Computed values

[PBEsol] In7GaAs4Sb4 [No. 6]: cell volume per atom = 31 A^3/atom
[PBEsol] CoPdNiSi6 [No. 156]: cell volume per atom = 14 A^3/atom
[r²SCAN+D3(BJ)] W2NbSe6 [Cm]: cell volume per atom = 21 A^3/atom
[PBEsol] BeAs2 [No. 15], -1.6% (001) biaxial strain: cell volume per atom = 18 A^3/atom
[HISS] CoPtNi2Si4 [No. 107]: cell volume per atom = 12 A^3/atom
[PBEsol] HgPbZn2S3Se [Cm]: cell volume per atom = 25 A^3/atom
[r²SCAN+D3(BJ)] CH7N7O4 [No. 7], +2.4% (001) biaxial strain: cell volume per atom = 9 A^3/atom [experiment: unstrained CH7N7O4 (Pc): volume 9.59 Å³/atom (293 K, diffraction)]
[r2SCAN] Ta3Si [I-4]: cell volume per atom = 17 A^3/atom
[HSE06] PtO2F [C2221] (remark: doubtful: it relaxed to a cell whose proportions differ from the given one's by over 8%): cell volume per atom = 18 A^3/atom
[PET-MAD-S 1.6 (machine-learned potential)] ScIn2BN4 [R3m]: cell volume per atom = 13 A^3/atom
[r2SCAN] NaSeO2F [No. 11]: cell volume per atom = 15 A^3/atom
[PBEsol] TiTa4Cr5 [P4/mmm]: cell volume per atom = 14 A^3/atom